Computed values

Calculations on a scandium-on-strontium substitution (Sc_Sr) in cubic TiSr6O8 (space group Fm-3m) (1 of 12 replaced) with vdW-DF-cx yield a calculated widest gap near the Fermi level of 3.326 eV and a calculated gap between filled and empty levels of 0.000 eV. Calculations on an aluminum-on-thallium substitution (Al_Tl) in cubic Tl2PdCl6 (space group Fm-3m) (1 of 8 replaced) with PBEsol yield a calculated widest gap near the Fermi level of 0.430 eV and a calculated gap between filled and empty levels of 0.430 eV. With HSE06+D3(BJ), we obtain for a neutral selenium vacancy defect (Vac_Se) (site 1 of 3) in trigonal Pt2HfS3Se3 (space group P3m1) (supercell size: 36 atoms) a calculated widest gap near the Fermi level of 0.519 eV and a calculated gap between filled and empty levels of 0.519 eV. With HSE12, we obtain for rhombohedral Zn5CdS6 (space group R3) a calculated widest gap near the Fermi level of 3.495 eV and a calculated gap between filled and empty levels of 3.495 eV. Calculations on Rh substituting for Nb in KNbO3 (space group Pm) (1 in 6) with r2SCAN+D3(BJ) yield a calculated widest gap near the Fermi level of 1.269 eV and a calculated gap between filled and empty levels of 0.380 eV. Calculations on a neutral interstitial xenon atom (Xe_i) in rhombohedral Mg2BaAs2O8 (space group R-3) (supercell size: 52 atoms) with r2SCAN yield a calculated widest gap near the Fermi level of 3.639 eV and a calculated gap between filled and empty levels of 3.639 eV. With HSE06, we obtain for a silver-on-magnesium substitution (Ag_Mg) in tetragonal MnMgRb2F6 (space group P4/mmm) (1 of 4 replaced) (remark: not the ground state) a calculated widest gap near the Fermi level of 4.037 eV, a calculated gap between filled and empty levels of 0.000 eV, a net spin moment of the cell of 19 μB and a largest spin moment on one atom of 4.169 μB. Calculations on a palladium-on-silicon substitution (Pd_Si) in cubic BaSi2 (1 of 16 replaced) with HSE06 yield a calculated widest gap near the Fermi level of 0.271 eV and a calculated gap between filled and empty levels of 0.000 eV. Experiment gives undoped BaSi2 (orthorhombic, BaSi2 type, Pnma) a band gap of 1.3 eV (300 K, indirect; one of two listed values). Calculations on a lutetium-on-tungsten substitution (Lu_W) in tetragonal WO3 (space group P4/ncc) (1 of 8 replaced) with r2SCAN yield a calculated widest gap near the Fermi level of 0.574 eV and a calculated gap between filled and empty levels of 0.000 eV. In the lab, undoped WO3 (P21/c) shows a band gap of 2.7 eV (indirect). With AM05, we obtain for monoclinic Cd2SSe (space group Cm) a calculated widest gap near the Fermi level of 0.796 eV and a calculated gap between filled and empty levels of 0.796 eV. Calculations on a neutral interstitial oxygen atom (O_i) in monoclinic AuAg3S2 (space group C2/c) (supercell size: 24 atoms) with HSE06 yield a calculated widest gap near the Fermi level of 1.705 eV and a calculated gap between filled and empty levels of 1.705 eV. With HISS, we obtain for a neutral indium-on-gallium antisite defect (In_Ga) in monoclinic Ga2In2S3Se3 (space group C2) (supercell size: 30 atoms) a calculated widest gap near the Fermi level of 1.016 eV and a calculated gap between filled and empty levels of 1.016 eV. Calculations on Ge substituting for O (next to 2 Sc and 1 Ta) in wolframite-type ScTaO4 (space group P2/c) (1 in 16) with HISS yield a calculated widest gap near the Fermi level of 2.355 eV and a calculated gap between filled and empty levels of 1.578 eV. With HSE06, we obtain for monoclinic Zn5CdS4Se2 (space group Pm) a calculated widest gap near the Fermi level of 2.637 eV and a calculated gap between filled and empty levels of 2.637 eV. Calculations on a nitrogen-on-oxygen substitution (N_O) (site 2 of 4) in monoclinic BaLiPO4 (1 of 24 replaced) with DD-RSH-CAM (remark: doubtful) yield a calculated widest gap near the Fermi level of 5.452 eV. Calculations on a lead-on-silicon substitution (Pb_Si) (site 5 of 5) in 15R-SiC (1 of 35 replaced) with HSE06 yield a calculated widest gap near the Fermi level of 2.938 eV and a calculated gap between filled and empty levels of 2.938 eV. When undoped SiC (15R, R3m) is measured, the band gap is 2.9 eV (indirect). With GW (G₀W₀@PBEsol), we obtain for monoclinic KH3O2 (space group P21/c) a calculated widest gap near the Fermi level of 7.176 eV and a calculated gap between filled and empty levels of 7.176 eV. With TM, we obtain for a hydrogen-on-oxygen substitution (H_O) (6-fold site) in orthorhombic TiNaCsO3 (space group Cmcm) (1 of 18 replaced) a calculated widest gap near the Fermi level of 3.335 eV and a calculated gap between filled and empty levels of 0.438 eV. With HSE06, we obtain for Mo substituting for Cr in SrCrO4 (space group I41/a) (1 in 4) a calculated widest gap near the Fermi level of 4.139 eV and a calculated gap between filled and empty levels of 4.139 eV. In experiments on undoped SrCrO4 (P21/c), the band gap is 2.44 eV. With LDA, we obtain for CaY2Se4 (space group P2/m) a calculated widest gap near the Fermi level of 1.004 eV and a calculated gap between filled and empty levels of 1.004 eV. Calculations on a tin-on-copper substitution (Sn_Cu) in chalcopyrite AlCuTe2 (1 of 10 replaced) with HSE06 yield a calculated widest gap near the Fermi level of 1.764 eV and a calculated gap between filled and empty levels of 0.000 eV. Experimentally, undoped AlCuTe2 (I-42d) has a band gap of 2.18 eV (single crystal, 80 K, absorption edge from transmission and reflection). With PBEsol, we obtain for CsGaBr4 (space group Pnma) a calculated widest gap near the Fermi level of 3.320 eV and a calculated gap between filled and empty levels of 3.320 eV. Calculations on a selenium-on-iodine substitution (Se_I) in trigonal CuNaClI (space group P3m1) (1 of 9 replaced) with PBEsol yield a calculated widest gap near the Fermi level of 1.538 eV and a calculated gap between filled and empty levels of 0.000 eV. Calculations on a neutral strontium vacancy defect (Vac_Sr) (site 2 of 2) in orthorhombic FeSr4SbO8 (space group Cmmm) (supercell size: 28 atoms) with HSE06 (remark: not the ground state) yield a calculated widest gap near the Fermi level of 1.355 eV, a calculated gap between filled and empty levels of 1.355 eV, a net spin moment of the cell of 8 μB and a largest spin moment on one atom of 3.477 μB.